Q: What does PBEsol+D3 give for In2Ga2Te3Se3 [Cm] (remark: doubtful: it includes the strain energy of another functional's geometry)?
A: The E_f is -0.37 eV per atom.

Q: What does HSE06+BSE give for fluorite-type SiO2 [Fm-3m]?
A: The real part of the complex refractive index at 589 nm with excitonic effects is 2.066.
Experiment gives SiO2 (amorphous, fused quartz) a refractive index of 1.46 (visible).

Task: estimate the r2SCAN result for Na3MoO3F3 [R3] (-4.5% (0001) biaxial strain, out-of-plane dimension fixed).
Answer: lowest zone-center optical phonon frequency (negative if imaginary) 142.6 cm^-1, mean high-frequency relative permittivity 2.539, long-wavelength index of refraction (isotropic average) 1.593 and linear birefringence (e-ray index minus o-ray index) -0.097

Task: estimate the r2SCAN result for La2ZrScGe2 [Immm].
Answer: longest Ge bond length in the first coordination shell 3.338 Å

Q: What does PET-OMAD-S (machine-learned potential) give for Li2AgIn [F-43m]?
A: The cell volume per atom is 17.0 Å³ per atom.
Experiment gives it a volume of 17.74 Å³/atom (diffraction).

Task: estimate the HSE06 result for LaAuZnP2 [P3m1].
Answer: calculated smallest direct gap 0.662 eV

Task: estimate the SevenNet-0 (machine-learned potential) result for NiZnGa [Pmmm].
Answer: bulk modulus B 111 GPa

Q: What does r2SCAN give for K2LiGaF6 [Fm-3m]?
A: The static dielectric constant κ is 7.2.

Q: What does HISS give for Au2CrO2 [P-3m1] (remark: doubtful)?
A: The mean density of states in a window of roughly ±0.2 eV centred on EF is 0.154 states/eV per atom.

Task: estimate the PBEsol result for NaZrAsO5 [C2/c].
Answer: cell volume per atom 13.6 Å³ per atom

Task: estimate the GFN1-xTB (tight binding) result for BN [Fmm2] (shear strain of +4.5% between the [001] and [100] directions).
Answer: E_strain 17.53 meV per atom and shear component of the stress tensor 13.44 GPa

Task: estimate the PBEsol result for NiAuIn [Imma].
Answer: intrinsic resistivity at 300 K 33.0 μΩ·cm